Computed values

According to GGA-PBEsol, Ba2TiTe4 in I4/mmm has a volume of 34.5 Å³/atom.

At the vdW-DF-cx level, MoSnSe₃Te in P3m1, No. 156 shows a volume of 24.1 Å³/atom.

According to GGA-PBEsol, NbLi₂Se₂ in P-4m2, No. 115 (P-4m2 order with 67% unlike pairs) has a volume of 20.6 Å³/atom.

At the GGA-PBEsol level, PtTiSi in Pnma, No. 62 (on the lattice of ZrPtSi) shows a theoretical band gap of 0.00 eV.

At the GGA-PBE level, AlIrRuTi in P4mm, No. 99 (remark: without LO-TO splitting) shows a top optical phonon of 401 cm-1.

At the LDA (VWN) level, MoTiSe₄ in P-3m1, No. 164 shows a density of states within about 0.2 eV of the Fermi level of 0.395 states/eV per atom.

At the PET-OMAD-S (machine-learned potential) level, VTi₂C₃ in Immm, No. 71 shows a bulk modulus of 245 GPa.

At the PET-MAD-S 1.6 (machine-learned potential) level, metacinnabar (HgS) (remark: without LO-TO splitting) shows a top optical phonon of 147 cm-1. Experimentally, HgS (F-43m) has a highest zone-centre phonon of 177 cm⁻¹ (film, optical spectra).

According to GGA-PBEsol, cubic perovskite MnCaO₃ has a volume of 10.2 Å³/atom.

According to PET-OMat-S (machine-learned potential), SrCu2S2 in I4/mmm has a lowest optical phonon at the zone centre (negative if imaginary) of 77.92 cm⁻¹.

According to PBE+U, V₄Cr₂O₁₃ in Fmmm, No. 69 has a volume of 11.9 Å³/atom. In experiments on V4Cr2O13 (P21/c), the volume is 14.33 Å³/atom (298 K, diffraction).

According to r²SCAN, Zn2Al5 in C2/m has a theoretical band gap of 0.00 eV.